DFT results

Calculations on a (001)-oriented slab of HfO2 (hafnium(IV) oxide) (about 8 Å thick, with Ta for the outermost Hf) with DFT (PBEsol) yield an ionisation energy of 3.4 eV.

Calculations on the (010) surface of In2GaSb2As (Cm) (4.5 Å film) with HSE06+D3(BJ) yield an ionisation energy of 5.3 eV.

Calculations on a two-dimensional structure of As (arsenic) (Cmce) (3 layers) with PBE+D3 yield an ionisation energy of 4.4 eV.

Calculations on a (0001)-oriented hexagonal lutetium sesquioxide surface (11.5 Å film) with DFT (PBE) yield an ionisation energy of 6.6 eV.

With r2SCAN meta-GGA, we obtain for a (001)-oriented KS2Sb surface (C2/c) (8.8 Å film) an ionisation energy of 4.8 eV.

With r2SCAN meta-GGA, we obtain for a (11-20)-oriented GaInN3Sc surface (P3m1) (9.5 Å film) an ionisation energy of 4.6 eV.

Measurements on CdTe (F-43m) find an ionisation energy of 5.8 eV. Calculations on a (10-10)-oriented wurtzite cadmium(II) telluride surface (16.2 Å film) with r2SCAN meta-GGA yield an ionisation energy of 5.5 eV.

Calculations on a (110)-oriented ordered PbTe0.5Se0.5 surface (Pmc21) (16.1 Å film) with DFT-LDA yield an ionisation energy of 4.8 eV.

With HSE06@PBE, we obtain for a (010)-oriented HgP4 surface (P21/c) (15.6 Å film) an ionisation energy of 5.2 eV.

Calculations on the (11-20) surface of Ga2AlAsSb2 (P3m1) (4.2 Å film) with DFT (PBE) yield an ionisation energy of 4.9 eV.

With DFT (PBEsol), we obtain for a (111) slab of EuF2 (europous fluoride) (Fm-3m) (6.6 Å film) an ionisation energy of 1.8 eV.

Calculations on a (11-20)-oriented Al2As2GaP surface (P3m1) (7.9 Å film) with PBE0@PBE yield an ionisation energy of 6.1 eV.

Calculations on a two-dimensional structure of HSi4 (with Br for the outermost H) with DFT (PBE) yield an ionisation energy of 5.3 eV.

In the lab, GeS (orthorhombic (GeS-type, Pnma)) shows an ionisation energy of 5.7 eV (photoemission). With DFT-LDA, we obtain for a two-dimensional structure of orthorhombic germanium(II) sulfide (Pnma) (3 layers) an ionisation energy of 4.9 eV.

Calculations on a (11-20)-oriented Al2CaPbSi surface (P3m1) (4.3 Å film) with DFT (PBE) yield an ionisation energy of 4.3 eV.

Calculations on a (100) slab of MgSiO3 (magnesium metasilicate) (C2/m) (12.6 Å film) with DFT (PBEsol) yield an ionisation energy of 7.7 eV.